CsNaH₂ (cesium sodium hydride) (R3m, rhombohedral); B3LYP; computed bandgap 4.01 eV
Sc₂ZrN (scandium zirconium nitride) (Immm, orthorhombic); r2SCAN meta-GGA; computed bandgap 0.00 eV
CdZn₃W₄O₁₆ (cadmium zinc tungsten oxide) (P2, monoclinic), (100) plane strained biaxially by +1%; r2SCAN meta-GGA; computed bandgap 3.30 eV
CaSiSeO₆ (P312, trigonal); r2SCAN meta-GGA; computed bandgap 3.81 eV
intermetallic ZrNbMo₄ (P-3m1, trigonal), constrained to the WNbMo₄ lattice; rev-vdW-DF2; computed bandgap 0.00 eV
SnSe₂ (tin diselenide) (Pbcn, orthorhombic); vdW-DF3-opt2; computed bandgap 0.00 eV; vs experiment: SnSe2 (P-3m1): band gap = 1.03 eV
Sb₄Se₄ICl₃ (Cm, monoclinic); HSE06+D3(BJ); computed bandgap 0.97 eV
Na2LiSb (P63/mmc); B1WC; computed bandgap 1.48 eV
HfRuI6 (P-31m), +0.75% biaxial strain in the (0001) plane; HLE16; computed bandgap 1.29 eV
intermetallic Pt₂AgAu₅ (I4/mmm, tetragonal), -3% [110] uniaxial strain, lateral dimensions fixed; r2SCAN meta-GGA; computed bandgap 0.00 eV
Al₃GaN₂P₂ (P3m1, trigonal); LDA+SOC; computed bandgap 0.00 eV
NbTi₂InB (niobium titanium indium boride) (P4/mmm, tetragonal), constrained to the HfTi₂InB lattice; AM05; computed bandgap 0.00 eV
L-Mg₂NF, (110) plane strained biaxially by +2%; GW (G0W0@PBEsol); computed bandgap 3.86 eV
MgCd₂O₃ (magnesium cadmium oxide) (P-3m1, trigonal), (0001) plane strained biaxially by -1.5%; HSE06 hybrid DFT; computed bandgap 2.09 eV
H₄NiO₂Br₂ (C2/m, monoclinic); HSE06 hybrid DFT; computed bandgap 3.52 eV
PbSbO₂I (I4mm, tetragonal); B3PW91; computed bandgap 2.52 eV; vs experiment: PbSbO2I (alloy, I4/mmm): band gap = 2.48 eV (UV/Vis diffuse reflectance)
intermetallic NbMnPt₂ (I4/mmm, tetragonal); DFT-LDA (remark: not the ground state); computed bandgap 0.00 eV
Y4AsBi3 (Cmmm); HSE06 hybrid DFT; computed bandgap 0.00 eV
Au2CdSiS4 (Pmn21), on the lattice of Au2ZnSiS4; r2SCAN+SOC; computed bandgap 1.61 eV
Ga₅P₂As₂Sb (R3m, rhombohedral), at 3 GPa; r2SCANh; computed bandgap 0.82 eV
CrBa₂SbO₆ (Fm-3m, cubic); PBEsol+DMFT; computed bandgap 2.06 eV
Hf₃PtSe₈ (hafnium platinum selenide) (P-3m1, trigonal), (0001) plane strained biaxially by -1.6%; HSEsol+SOC; computed bandgap 0.60 eV
BaO₂ (barium peroxide) (Immm, orthorhombic); HISS; computed bandgap 4.91 eV
ZrVB₄ (zirconium vanadium boride) (P6/mmm, hexagonal), constrained to the TaVB₄ lattice; rVV10; computed bandgap 0.00 eV
YNi3Zn2 (Cmmm); r2SCAN meta-GGA; computed bandgap 0.00 eV
CsWBr₆ (cesium hexabromotungstate(V)) (R-3m, rhombohedral), (0001) plane strained biaxially by +3%; HSE06 hybrid DFT; computed bandgap 0.00 eV
ScNbS4 (P2/c); HSE06 hybrid DFT; computed bandgap 1.01 eV
Au₂SrBa₄S₄O₄ (Immm, orthorhombic); DFT (PBEsol); computed bandgap 0.82 eV
CsSiS₃ (P-1, triclinic), ε_[100] = -0.75%, uniaxial; r2SCAN0; computed bandgap 4.24 eV
CrF₆ (chromium hexafluoride) (R-3, rhombohedral), at 1 GPa; DD-RSH-CAM; computed bandgap 5.46 eV
Co₂B (dicobalt boride) (I4/mcm, tetragonal), (001) plane strained biaxially by +0.8%; optB88-vdW; computed bandgap 0.00 eV; vs experiment: unstrained Co2B (I4/mcm): band gap = 0 eV (a metal, no gap)
AgMnCdAlO4 (I-4); PBEsol+U; computed bandgap 0.00 eV